Crystal & Space group & Case & measured & Functional & Remark & Result \\
\hline
Au3Cu & Pm-3m & (110) in-plane biaxial strain of -2% & - & PET-MAD-S 1.6 (machine-learned potential) & - & minimum optical phonon frequency ω_min at the Γ point (imaginary modes negative) 75.21 cm^-1 \\
ScCo2BSi & I4mm & - & - & SevenNet-l3i5 (machine-learned potential) & - & B_0 202 GPa \\
Ta2PdAuAl2 & C2/m & - & - & EAM (force field) & doubtful: it relaxed to a cell whose proportions differ from the given one's by over 8% & G_H 37.93 GPa; E_VRH 105.0 GPa; Poisson's ratio (Hill) 0.384; polycrystalline P-wave velocity 4.174 km s⁻¹; isotropic aggregate V_S 1.813 km s⁻¹; Debye temperature derived from elastic moduli 235.9 K \\
B2NP & P-4m2 & - & - & vdW-DF2 & - & B_0 207 GPa \\
YSc2InN4 & P4/mmm & (001) in-plane biaxial strain of +2% & - & SOGGA & - & elastic strain energy 11.11 meV/atom; mean in-plane normal stress in the tension-positive convention 7.055 GPa \\
GePbCSn & P-4m2 & - & - & BEEF-vdW & - & V/N 24.8 Å³/atom \\
Y2SSe2 & Immm & (100) in-plane biaxial strain of -1.5% & - & r2SCAN & - & computed band gap E_g 1.48 eV \\
Ti6WO12 & R-3 & - & - & PBEsol+U & - & magnetic moment per atom 0.32 Bohr magnetons per atom \\
TaMoRu3Ir3 & P-6m2 & - & - & OFR2 & - & computed band gap E_g 0.00 eV \\
ScAsSe3 & P21/m & - & - & r2SCAN & - & hole conductivity effective mass (directional harmonic mean) 0.379 m₀; G_H 18.27 GPa; E_VRH 47.50 GPa; Poisson's ratio (Hill) 0.300; polycrystalline P-wave velocity 3.663 km s⁻¹ \\
1T-manganese diselenide & - & +2.25% (0001) biaxial strain, out-of-plane dimension fixed & MnSe2 (P-3m1): saturation moment per atom = 1.3 μB (monolayer, film, approximate, MBE-grown on GaSe-seeded GaAs) & r²SCAN+rVV10 & - & magnetic moment per atom 1.01 Bohr magnetons per atom \\
Mg2RuIn & Imm2 & - & - & PBEsol+SOC & - & electronic DOS in a window of about ±0.2 eV centered on the Fermi energy 0.321 states/eV per atom; average Fermi velocity 4.282 10⁵ m/s \\
Cu9Sn2Rh & Immm & - & - & r2SCAN & - & electronic DOS in a window of about ±0.4 eV centered on the Fermi energy 0.412 states/eV per atom; maximum zone-centre phonon frequency ω_max of the modelled cell 223.5 cm^-1; alloy formation enthalpy from the I4/mmm parent compounds Cu3Sn and Cu3Rh -11.94 meV/atom \\
Cs2AgCl7 & I4/mmm & +0.8% uniaxial strain along [001] & - & DD-RSH-CAM & - & computed E_g^dir 2.507 eV \\
Ga5N2As3 & Imm2 & - & - & r2SCAN & without LO-TO splitting & top zone-centre optical mode 565 cm^-1 \\
LiMgHgP & F-43m & - & - & PBEsol & - & B_0 57 GPa \\
Ba2CaScSb2 & P-4m2 & - & - & PBEsol & - & V/N 33.5 Å³/atom \\
half-Heusler LiZnAs & F-43m & at 1.5 GPa & LiZnAs (F-43m) at ambient pressure: band gap = 1.5 eV (direct) & LDA & - & computed E_g^dir 0.879 eV \\
MgPt3Ag2 & P-3m1 & - & - & PBEsol & - & V/N 15.6 Å³/atom \\
actinium(III) oxide & P-3m1 & - & volume = 18.16 Å³/atom (diffraction) & SevenNet-l3i5 (machine-learned potential) & - & V/N 18.5 Å³/atom \\
ScCu4Al & F-43m & - & - & PBEsol & - & minimum optical phonon frequency ω_min at the Γ point (imaginary modes negative) 91.02 cm^-1 \\
InAl5N4P2 & P3m1 & cell parameters taken from GaAl5N4P2 & - & PBEsol & - & electronic DOS in a window of about ±0.4 eV centered on the Fermi energy 0.177 states/eV per atom \\
TaNi2Cu & I-4m2 & - & - & r²SCAN+rVV10 & - & ΔH_f -0.14 eV/atom \\
LaInSe2 & R3m & - & - & SevenNet-l3i5 (machine-learned potential) & - & V/N 33.2 Å³/atom \\
KRbBi2S4 & C2 & - & - & PBEsol & - & minimum optical phonon frequency ω_min at the Γ point (imaginary modes negative) 47.30 cm^-1 \\
BaLuO6I & P312 & (0001) in-plane biaxial strain of +3% & - & HSE06 & without LO-TO splitting & top zone-centre optical mode 700 cm^-1 \\
AlB3N4 & P-43m & uniaxially strained by +3% along [111], zero transverse strain & - & HSE06 & - & computed E_g^dir 4.944 eV \\
CoPtSi4 & P4/mmm & under 3 GPa pressure & - & PBEsol & - & bulk resistivity × MFP, c direction 18.45 10⁻¹⁶ Ω m² \\
BaSr2O3 & P-3m1 & - & - & PBEsol & - & elastic constant C33 153.9 GPa; elastic constant C44 53.93 GPa; Poisson's ratio (Hill) 0.258; polycrystalline P-wave velocity 5.292 km s⁻¹; isotropic aggregate V_S 3.022 km s⁻¹; Debye temperature derived from elastic moduli 380.7 K \\
Ca2SeTe & R3m & - & - & PBEsol+D3(BJ) & - & computed band gap E_g 2.59 eV \\
AgGa3P2Se2 & P-4m2 & - & - & PET-OMAD-S (machine-learned potential) & without LO-TO splitting & top zone-centre optical mode 356 cm^-1 \\
KRbS & P63/mmc & - & - & MS2 & doubtful: it includes the strain energy of another functional's geometry & ΔH_f -1.04 eV/atom \\